Simulation summary

ZrSO (space group Pnma) by PET-MAD-S 1.6+D3(BJ) (machine-learned potential) → volume per atom 16.3 Å³ per atom [experimental value: ZrSO (P213): volume = 15.40 Å³/atom (diffraction)]
Fe3MnP4 (space group Pmm2) by PET-OMat-S (machine-learned potential) → volume per atom 11.5 Å³ per atom
B4P3Bi (space group Amm2) by revTPSS → volume per atom 13.6 Å³ per atom
ordered Sr0.5Ca0.5PdSn2Si (space group C2) by HSEsol → volume per atom 22.7 Å³ per atom